* Ge1 Hf2 O8 Si1 [I-4m2, #119]: LDA volume 10.9 Å³ per atom
* Al2 Ni1 Rh1 [P4/mmm, #123]: PBEsol+DMFT largest lasting moment of a d shell in the paramagnet 0.074 μB, largest instantaneous moment of a d shell 1.102 μB, mass enhancement of the quasiparticles 1.153
* Al2 Ga1 N4 Sc1 [Cmmm, #65]: PET-OMat-S (machine-learned potential) energy of formation -1.04 eV per atom
* Cd1 Pb2 Sn1 Te4 [P4mm, #99]: HSE06 energy of formation -0.38 eV per atom
* Co4 Cs2 S1 Se3 [Amm2, #38]: SevenNet-l3i5 (machine-learned potential) (remark: without LO-TO splitting) top optical phonon 297 cm⁻¹
* Au4 Ba1 Pt1 [Cmmm, #65], pressurized to 1 GPa: HSE06 density of states within about 0.2 eV of the Fermi level 0.257 states/eV per atom
* Ni8 Sn1 [I4/mmm, #139]: r2SCAN lowest optical phonon at the zone centre (negative if imaginary) 136.1 cm⁻¹
* Cl6 Na1 Sr1 Tl1 [P312, #149]: r2SCAN computed band gap 2.55 eV
* Nb1 Rh1 Si1 [F-43m, #216]: revM06 computed band gap 2.70 eV
* Al4 Co1 Rh2 [R-3m, #166]: optPBE-vdW density of states within about 0.2 eV of the Fermi level 0.584 states/eV per atom
* LaOsSi3 [Fmm2]: r2SCAN lattice constant c 10.00 Å, density 7.478 g/cm³, mean distance to the nearest neighbour 2.522 Å, mean distance from Os to its 5 nearest neighbours 2.380 Å
* S2 Se1 Y2 [C2/c, #15]: PBEsol shear modulus (Hill average) 30.56 GPa, Young's modulus (Hill average) 77.27 GPa, highest zone-centre vibration of the computed cell 304.9 cm⁻¹, energy of mixing from Y2Se3 and Y2S3 in the C2/c structure -7.075 meV/atom, Poisson's ratio (Hill average) 0.264, longitudinal speed of sound in a polycrystal 4.848 km/s
* zircon-type LuVO4 [I41/amd], +2.4% biaxial strain in the (001) plane: PBEsol (remark: without LO-TO splitting) top optical phonon 880 cm⁻¹ [experimental value: unstrained LuVO4 (I41/amd): highest zone-centre phonon = 901 cm⁻¹ (Raman)]
* D022 vanadium trialuminide [I4/mmm, #139], -0.5% isotropic strain within the (110) plane: HSE06 (remark: without LO-TO splitting) top optical phonon 410 cm⁻¹
* ordered CaSe₀.₈Te₀.₂ [Immm, #71]: PBEsol static permittivity 12.6
* Ir1 Ni1 Pt1 Ta1 [Pmmm, #47]: rMS-RPBEl energy of formation -0.59 eV per atom